DFT results

HSE06 gives LaAu4Sb [F-43m] a ΔEf of -0.5 eV per atom. PBEsol gives CdGa4P4Se [R3m, rhombohedral] (remark: doubtful) an average electronic part of the relative permittivity of 10.39 and a zero-frequency electronic refractive index (directional average) of 3.224. r²SCAN gives Rb3NbSe3Te [R3m, rhombohedral] a calculated band gap Eg of 2.1 eV. DD-RSH-CAM predicts that chalcopyrite MgSiAs2 [I-42d] (+5.4% shear strain between [001] and [100]) has a calculated band gap Eg of 1.7 eV. In the lab, unstrained MgSiAs2 (I-42d) shows an optical gap of 1.83 eV (at an unstated temperature). WC gives Hf3Zn2CdGa6 [C2/m] (remark: doubtful: it includes the strain energy of another functional's geometry) a ΔEf of -0.4 eV per atom. PBEsol predicts that MnPt5 [Cmmm, orthorhombic] has a lowest zone-centre optic mode frequency (negative when imaginary) of 98.61 cm-1. CHGNet 0.3.0 (machine-learned potential) gives CrTiSi3C5 [P3m1, trigonal] (-1% equibiaxial strain in (0001)) (remark: without LO-TO splitting) a highest-frequency Γ mode without LO–TO splitting of 801 cm-1. vdW-DF3-opt1 gives InY2Ag [P4/mmm, tetragonal] an average volume per atom of 24 A^3/atom. r²SCAN predicts that HfSiC2 [P6_3mc, hexagonal] has a calculated minimum direct band gap of 1.453 eV. r²SCAN predicts that Cd6S4TeSe [Cm] has a ΔEf of -0.8 eV per atom. PET-OMat-S (machine-learned potential) predicts that AuCrS2 [R-3m, rhombohedral] (-2% equibiaxial strain in (10-10)) has a Γ-point frequency of the computational cell's topmost phonon branch of 439.6 cm-1, a strain energy per atom of 10.67 meV/atom and an average in-plane stress (tensile positive) of -4.457 GPa. HSE06 gives HgMnSSe [Cm, monoclinic] (remark: not the ground state) a max. atomic spin moment ms of 4.546 Bohr magnetons. PBEsol predicts that GdLuCo2Si2 [Imma] has a density ρ of 8.518 g/cm³, a mean nearest-neighbour distance of 2.491 angstrom, an a-axis lattice constant of 5.465 angstrom, a b of 5.468 angstrom, a unit-cell parameter c of 13.21 angstrom and an average distance d_avg from Gd to the 18 nearest atoms of 3.309 angstrom. r²SCAN predicts that Nb2CN [P63/mmc] has an average volume per atom of 11 A^3/atom. PBEsol predicts that HfTa2CN2 [I4mm] has an average volume per atom of 11 A^3/atom. BEEF-vdW predicts that Ba2TiFeO6 [Fm-3m] has an average volume per atom of 13 A^3/atom. HSE06 gives φ-AgIn2 [I4/mcm, tetragonal] an average volume per atom of 23 A^3/atom. When it is measured, the volume is 22.17 Å³/atom (diffraction). SevenNet-l3i5 (machine-learned potential) predicts that Ca2SnGeTe4 [P2/m, monoclinic] has a compression modulus of 38 GPa. WC predicts that Rb3LaBr6 [C2/m, monoclinic] (remark: doubtful: it includes the strain energy of another functional's geometry) has a ΔEf of -2.0 eV per atom. HSE06 gives CaZn2GaSi [I-4m2, tetragonal] a lowest zone-centre optic mode frequency (negative when imaginary) of 81.40 cm-1. MS2 gives HfPdGa [P-6m2, hexagonal] (remark: doubtful: the cell isn't fully relaxed) an average volume per atom of 17 A^3/atom. Measurements on HfPdGa (P-62c) find a volume of 16.99 Å³/atom (293 K, diffraction). HSE06+D3(BJ) gives InSnS3 [P-31m] a lowest zone-centre optic mode frequency (negative when imaginary) of 56.73 cm-1. PBEsol+U predicts that MoO3 [Cc, monoclinic] has an average volume per atom of 14 A^3/atom. When MoO3 (Pnma) is measured, the volume is 12.68 Å³/atom (293 K, diffraction). HSE06 predicts that BaLaAuO4 [I4mm, tetragonal] (at the lattice parameters of BaLaCuO4) (remark: doubtful: it relaxed to a cell whose proportions differ from the given one's by over 8%) has a calculated band gap Eg of 0.0 eV. rSCAN gives RbKNaSb [P63mc] a ΔEf of -0.5 eV per atom. HSE06 predicts that SnO2 [I4/m, tetragonal] has a calculated band gap Eg of 3.7 eV. In experiments on SnO2 (rutile, P42/mnm), the band gap is 3.7 eV (0 K). DD-PBE0 gives CaAl2S4 [R-3m] (+4.5% shear strain between [1-100] and [0001]) a calculated band gap Eg of 3.3 eV. Measurements on CaAl2S4 (Fddd) find an optical gap of 4.83 eV (at 13 K, by optical absorption, on a single crystal). r²SCAN predicts that Ru3Ga [I4/mmm, tetragonal] has an average volume per atom of 14 A^3/atom. HSE06 predicts that Ca6SnSe2S6 [Fm-3m, cubic] has a calculated band gap Eg of 2.1 eV. PET-MAD-S 1.6 (machine-learned potential) gives CdHg3SeS2Te [Cm, monoclinic] an average volume per atom of 29 A^3/atom. bond-order (force field) gives wurtzite CdTe [P6_3mc, hexagonal] (uniaxial strain ∥ [0001]: -0.5%) (remark: without LO-TO splitting) a highest-frequency Γ mode without LO–TO splitting of 185 cm-1. As measured, unstrained CdTe (F-43m) has a highest zone-centre phonon of 141 cm⁻¹ (Raman scattering). HSE06+BSE predicts that YNbO4 [I41/amd] has an electron–hole binding energy of the lowest direct excitonic state of 0.831 eV and a 589 nm refractive index with excitonic contributions included of 2.058.